Simulation summary

According to PET-MAD-S 1.6+D3(BJ) (machine-learned potential), a 2D sheet of InSbSeTe₂ (remark: without LO-TO splitting) has a highest zone-center phonon frequency of 187 cm⁻¹.

At the PET-MAD-S 1.6 (machine-learned potential) level, MoW₂O₉ [Cmmm, No. 65] (remark: without LO-TO splitting) shows a highest zone-center phonon frequency of 928 cm⁻¹.

At the PBEsol level, MgBe2P2 [P-3m1] (remark: without LO-TO splitting) shows a highest zone-center phonon frequency of 527 cm⁻¹.

According to PET-OMat-S (machine-learned potential), AlHgEu₂ [Fm3̄m, No. 225] (remark: without LO-TO splitting) has a highest zone-center phonon frequency of 162 cm⁻¹.

At the MACE-MPA-0 (machine-learned potential) level, Ac2ZnSn [Fm-3m] (+1% biaxial strain in the (001) plane) (remark: without LO-TO splitting) shows a highest zone-center phonon frequency of 101 cm⁻¹.

At the PBE+D3(BJ) level, wurtzite AlSb [P6₃mc, No. 186] (remark: without LO-TO splitting) shows a highest zone-center phonon frequency of 324 cm⁻¹. Experimentally, AlSb (F-43m) has a highest zone-centre phonon of 319 cm⁻¹ (infrared reststrahlen reflectivity).

At the rigid-ion Morse (force field) level, rutile SnO2 [P42/mnm] (+1% biaxial strain in the (001) plane) (remark: without LO-TO splitting) shows a highest zone-center phonon frequency of 834 cm⁻¹. As measured, unstrained SnO2 (rutile, P42/mnm) has a highest zone-centre phonon of 776 cm⁻¹ (B2g Raman).

At the PBE level, marcasite-type RuSb2 [Pnnm] (-1.2% biaxial strain in the (001) plane) (remark: without LO-TO splitting) shows a highest zone-center phonon frequency of 247 cm⁻¹.

According to PBE, InGa2SbAs2 [P3m1] (remark: without LO-TO splitting) has a highest zone-center phonon frequency of 234 cm⁻¹.

At the PBE+D3(BJ) level, 3R-MoS₂ ((0001) in-plane biaxial strain of +2.25%) (remark: without LO-TO splitting) shows a highest zone-center phonon frequency of 452 cm⁻¹. Experiment gives unstrained MoS2 (P63/mmc) a highest zone-centre phonon of 470 cm⁻¹ (300 K, infrared reflectivity).

At the PBEsol level, O3-NaScO2 [R-3m] (+3% biaxial strain in the (0001) plane, other dimensions held) (remark: without LO-TO splitting) shows a highest zone-center phonon frequency of 496 cm⁻¹.

At the LDA level, GeGa2Te4 [R-3m] (remark: without LO-TO splitting) shows a highest zone-center phonon frequency of 187 cm⁻¹.

According to PBE, Nb2Se5 [I4/mmm] (remark: without LO-TO splitting) has a highest zone-center phonon frequency of 300 cm⁻¹.

At the GFN1-xTB (tight binding) level, a 2D sheet of NbS₂ (remark: without LO-TO splitting) shows a highest zone-center phonon frequency of 349 cm⁻¹.

At the RPBE level, zinc-blende BiGa ((110) in-plane biaxial strain of -2%) (remark: without LO-TO splitting) shows a highest zone-center phonon frequency of 179 cm⁻¹.

According to PET-OMat-S (machine-learned potential), Al₁₀NbW [P312, No. 149] (remark: without LO-TO splitting) has a highest zone-center phonon frequency of 372 cm⁻¹.

At the SevenNet-0 (machine-learned potential) level, Cu₂La₂BaO₆ [I4/mmm, No. 139] (remark: without LO-TO splitting) shows a highest zone-center phonon frequency of 521 cm⁻¹.

According to PBEsol, orthorhombic ZnSb [Pbca] (-1% uniaxial strain along [100]) (remark: without LO-TO splitting) has a highest zone-center phonon frequency of 202 cm⁻¹. When unstrained ZnSb (orthorhombic, Pbca) is measured, the highest zone-centre phonon is 195 cm⁻¹ (single crystal, infrared reflectivity).

According to PBEsol, ScGeSe₂I [I4̄m2, No. 119] (remark: without LO-TO splitting) has a highest zone-center phonon frequency of 273 cm⁻¹.

According to GFN1-xTB (tight binding), a 2D sheet of WSe₂ (remark: without LO-TO splitting) has a highest zone-center phonon frequency of 310 cm⁻¹.

At the PBE level, FeTaSb [F4̄3m, No. 216] (with the lattice vectors of VFeSb) (remark: without LO-TO splitting) shows a highest zone-center phonon frequency of 311 cm⁻¹.

At the SevenNet-0 (machine-learned potential) level, a 2D sheet of ZrSSe (biaxial in-plane strain ε = +0.5%) (remark: without LO-TO splitting) shows a highest zone-center phonon frequency of 307 cm⁻¹.

According to PBEsol, AlInPAs [P3m1, No. 156] (remark: without LO-TO splitting) has a highest zone-center phonon frequency of 381 cm⁻¹.

According to PBE, In3AlP3Sb [Amm2] (remark: without LO-TO splitting) has a highest zone-center phonon frequency of 392 cm⁻¹.

According to PET-MAD-S 1.6 (machine-learned potential), V₂F [Fmmm, No. 69] (with the lattice vectors of Ta₂F) (remark: without LO-TO splitting) has a highest zone-center phonon frequency of 180 cm⁻¹.

At the SevenNet-0 (machine-learned potential) level, Zn₂SSe [P3m1, No. 156] (remark: without LO-TO splitting) shows a highest zone-center phonon frequency of 261 cm⁻¹.

According to AM05, L12 Ni₃Ge [Pm3̄m, No. 221] (remark: without LO-TO splitting) has a highest zone-center phonon frequency of 302 cm⁻¹.

At the PBEsol level, CdMoTa₂ [Fm3̄m, No. 225] (remark: without LO-TO splitting) shows a highest zone-center phonon frequency of 195 cm⁻¹.

At the PET-MAD-S 1.6 (machine-learned potential) level, Ti₇ZrN₄ [Amm2, No. 38] (ε = -3% along [001], all other strain components zero) (remark: without LO-TO splitting) shows a highest zone-center phonon frequency of 711 cm⁻¹.

According to LDA, CuAu-ordered GaInSb₂ (remark: without LO-TO splitting) has a highest zone-center phonon frequency of 209 cm⁻¹.

According to rVV10, PtSnSe₄ [P3̄m1, No. 164] (remark: without LO-TO splitting) has a highest zone-center phonon frequency of 224 cm⁻¹.

According to PET-OMat-S (machine-learned potential), Ru4BiP [P4mm] (remark: without LO-TO splitting) has a highest zone-center phonon frequency of 459 cm⁻¹.